- hexagonal BiN in P63mc: r2SCAN volume 21.0 Å3/atom
- trigonal Li2VO2 in P-3m1: r2SCAN+U volume 8.7 Å3/atom
- CuAuSc2S4 in Pmc21: r2SCANh volume 19.7 Å3/atom
- TiCo4In11 in P2/m: r2SCAN volume 20.1 Å3/atom
- tetragonal MgGa2SnN4 in I-42m: r2SCAN volume 12.6 Å3/atom
- zinc-blende InP in F-43m, no spin: HSEsol volume 25.0 Å3/atom; vs lab value: InP (F-43m): volume 25.27 Å³/atom (diffraction)
- monoclinic LiSc2O3 in C2/m: r2SCAN volume 10.3 Å3/atom
- rhombohedral La4Ti3O12 in R-3: r2SCAN volume 12.3 Å3/atom; vs lab value: volume 12.33 Å³/atom (diffraction)